{"compound": "Ni2Zn2Ge", "space_group": "No. 164", "method": "LDA", "remark": "doubtful: it includes the strain energy of another functional's geometry", "energy of formation [eV per atom]": -0.26}
{"compound": "Ge3C", "space_group": "No. 164", "method": "TM", "energy of formation [eV per atom]": 0.53}
{"compound": "Ce3GaN", "space_group": "No. 221", "method": "MACE-MPA-0 (machine-learned potential)", "energy of formation [eV per atom]": -0.82}
{"compound": "Sc2InGa3N6", "space_group": "No. 6", "method": "r²SCAN", "energy of formation [eV per atom]": -0.75}
{"compound": "ScY2AlN4", "space_group": "R-3m", "method": "LDA", "remark": "doubtful: it includes the strain energy of another functional's geometry", "energy of formation [eV per atom]": -1.87}
{"compound": "V7Ge", "space_group": "Pm-3", "method": "LDA", "remark": "doubtful: it includes the strain energy of another functional's geometry", "energy of formation [eV per atom]": -0.19}
{"compound": "Dy4Pt4BiSb3", "space_group": "No. 215", "method": "GGA-PBEsol", "energy of formation [eV per atom]": -1.10}
{"compound": "ordered Na1.5Li0.5Te", "space_group": "No. 115", "method": "MACE-MPA-0 (machine-learned potential)", "energy of formation [eV per atom]": -0.96}
{"compound": "SrCd4Se2S3", "space_group": "No. 71", "method": "GGA-PBEsol", "energy of formation [eV per atom]": -0.81}
{"compound": "LaIrIn5", "space_group": "P4/mmm", "method": "r²SCAN", "energy of formation [eV per atom]": -0.53}
{"compound": "ordered Ba0.5Sr0.5GaGe", "space_group": "No. 99", "method": "HSE06", "energy of formation [eV per atom]": -0.39}
{"compound": "ordered Nb0.5Ta1.5Si", "space_group": "No. 42", "method": "BEEF-vdW", "energy of formation [eV per atom]": -0.57}
{"compound": "ordered Zr1.5Ti0.5VC3", "space_group": "No. 156", "method": "PET-OMAD-S (machine-learned potential)", "energy of formation [eV per atom]": -0.73}
{"compound": "BaGeF", "space_group": "R-3m", "method": "r²SCAN", "energy of formation [eV per atom]": -2.36}
{"compound": "Ti3WC3N", "space_group": "R3m", "method": "GGA-PBEsol", "energy of formation [eV per atom]": -0.98}
{"compound": "ordered Sn0.5Si0.5S2", "space_group": "No. 82", "method": "optB88-vdW", "remark": "doubtful: it relaxed to a cell whose proportions differ from the given one's by over 8%", "energy of formation [eV per atom]": -0.66}
{"compound": "Ca3CdO4", "space_group": "No. 47", "method": "MACE-MPA-0 (machine-learned potential)", "energy of formation [eV per atom]": -2.63}
{"compound": "PtCuAg2", "space_group": "P4mm", "method": "GGA-PBEsol", "energy of formation [eV per atom]": -0.02}
{"compound": "V2AlC", "space_group": "No. 166", "method": "r²SCAN", "energy of formation [eV per atom]": -0.52, "experiment": "V2AlC (P63/mmc): formation enthalpy -188.3 kJ/mol (298 K, from measured equilibrium temperature)"}
{"compound": "MgSbS2Br", "space_group": "No. 12", "method": "r²SCAN", "energy of formation [eV per atom]": -1.07}
{"compound": "ordered Cs0.5K0.5LiS", "space_group": "No. 99", "method": "r²SCAN", "energy of formation [eV per atom]": -1.41}
{"compound": "RuAl2", "space_group": "No. 225", "method": "LDA", "energy of formation [eV per atom]": -0.31}
{"compound": "LaTeF", "space_group": "P4/nmm", "method": "LDA", "energy of formation [eV per atom]": -2.85}
{"compound": "BaSr2I6", "space_group": "No. 166", "method": "rev-vdW-DF2", "remark": "doubtful: it includes the strain energy of another functional's geometry", "energy of formation [eV per atom]": -2.04}